Y3GeN3O2 (Fmm2), -0.75% biaxial strain in the (001) plane / DFT (r2SCAN) / longest distance from Y to its first shell of neighbours: 2.753 Å / strain normal to the (001) plane: 0.479 %
ScBa2Cu3O7 (Pmmm) / DFT (r2SCAN) / calculated band gap: 0.00 eV
HgTe (P3221), -2% biaxial strain in the (0001) plane / DFT (r2SCAN) / hole mass (harmonic mean over directions): 0.716 m_e / energy relative to the unstrained cell: 2.067 meV/atom / mean in-plane stress, positive in tension: -0.540 GPa; vs experiment: unstrained HgTe (F-43m): hole mass 0.5 m_e (density-of-states)
PtRuGeSi (Pmc21) / SevenNet-0 (machine-learned potential) / energy of formation: -0.56 eV/atom
CdGa2PbO6 (P-3m1) / r²SCAN+D3(BJ) / density of states within about 0.2 eV of the Fermi level: 0.297 states/eV per atom
Zr2AgCu3 (P3m1), same cell size and shape as Ti2AgCu3 / optB86b-vdW / density of states within about 0.2 eV of the Fermi level: 0.510 states/eV per atom
InS, isolated sheet / hybrid DFT (HSE06) / ionization energy: 6.93 eV
TiSi6C7 (R3m), uniaxial strain ∥ [0001]: -0.75% / GFN1-xTB (tight binding) / hole mass (harmonic mean over directions): 1.290 m_e / energy relative to the unstrained cell: 0.677 meV/atom / uniaxial stress, positive in tension: -2.561 GPa
MgAg2SiS4 (I-4) / MS2 / mean electron mass: 0.25 m_e
Ga5P3As2 (I-4m2) / DFT-PBEsol / mean electron mass: 0.09 m_e
CdZn2O3 (I-4m2), (001) biaxial strain, ε = -0.75% / DFT-PBEsol / energy relative to the unstrained cell: 0.331 meV/atom / mean in-plane stress, positive in tension: -0.629 GPa
ScCu2InO4 (P-3m1), (0001) biaxial strain, ε = -1% / MACE-MPA-0 (machine-learned potential) / energy relative to the unstrained cell: 1.764 meV/atom / mean in-plane stress, positive in tension: -2.106 GPa
W3MoSe3Te5 (Pm) / DFT (LDA) / energy of formation: -0.30 eV/atom
SnGeO4 (Cmmm), uniaxial strain ∥ [010]: -0.75% / rigid-ion Morse (force field) / volume: 10.6 Å³/atom
Mn3AgN (P-4m2), +2% biaxial strain in the (001) plane, other dimensions held / PET-OMat-S (machine-learned potential) (remark: doubtful) / energy relative to the unstrained cell: 9.758 meV/atom / mean in-plane stress, positive in tension: 5.871 GPa
Fe3Si (Pm-3m) / PET-OMat-S (machine-learned potential) / volume: 11.4 Å³/atom; vs experiment: Fe3Si (Fm-3m): volume 11.24 Å³/atom (diffraction)
Pb5STe4 (I4/mmm), under 3 GPa pressure / DFT-PBEsol / volume: 30.2 Å³/atom
SrGeP2 (P3m1) / DFT-PBEsol (remark: doubtful) / density of states within about 0.2 eV of the Fermi level: 0.406 states/eV per atom
PbSi3C2Ge2 (P3m1), under 4 GPa pressure / rev-vdW-DF2 / lattice constant a: 3.151 Å / lattice constant c: 14.74 Å / density: 6.033 g/cm³ / mean distance to the nearest neighbour: 2.146 Å / shortest distance from Pb to its first shell of neighbours: 2.429 Å / longest distance from Pb to its first shell of neighbours: 2.429 Å
Ga3InN4 (Pm-3m) / PET-MAD-S 1.6 (machine-learned potential) / volume: 10.3 Å³/atom
TaTiS2Se2 (C2/m), +0.75% biaxial strain in the (100) plane / DFT (LDA) / calculated band gap: 0.00 eV
Ba3GeS4 (Pm-3m), same cell size and shape as Ba3SnS4 / optB88-vdW / calculated band gap: 1.14 eV
RuNi (P-3m1) / DFT-PBEsol / density: 10.98 g/cm³ / mean distance to the nearest neighbour: 2.490 Å / lattice constant a: 2.633 Å / lattice constant c: 8.044 Å / mean distance from the Ru site to its 12 nearest neighbours: 2.593 Å
LuTeF (R-3m) / WC / elastic constant C11: 107.3 GPa / elastic constant C12: 46.01 GPa / elastic constant C13: 30.96 GPa / elastic constant C33: 165.7 GPa
AgHgAsS3 (Cc) / DFT-PBE / volume: 23.6 Å³/atom; vs experiment: volume 21.86 Å³/atom (diffraction)
YTaCu2Si4 (P4mm), +1.6% biaxial strain in the (110) plane / DFT-PBE / calculated band gap: 0.00 eV
BAlSb2 (P-4m2), uniaxial strain ∥ [110]: +2.4% / DFT-PBE / energy relative to the unstrained cell: 3.162 meV/atom / uniaxial stress, positive in tension: 1.847 GPa
Sn3SiO8 (R-3) / DFT-PBEsol / lattice constant a: 6.910 Å / lattice constant c: 8.821 Å / density: 6.996 g/cm³ / mean distance to the nearest neighbour: 1.904 Å
CsRbPbCl6 (F-43m) / PBE0@PBE / calculated band gap: 3.16 eV
CrSi2 (Fm-3m) / MACE-MPA-0 (machine-learned potential) / lowest optical phonon at the zone centre (negative if imaginary): 281.9 cm⁻¹
HfVS4, isolated sheet, +4% in-plane biaxial strain / DFT-PBEsol / mean distance to the nearest neighbour: 2.433 Å / height between the outermost atoms: 2.841 Å / shortest distance from S to its first shell of neighbours: 2.412 Å / longest distance from S to its first shell of neighbours: 2.543 Å
In3ScAl2N6 (P31m), uniaxial strain ∥ [11-20]: -0.8% / AM05 / mean electron mass: 0.19 m_e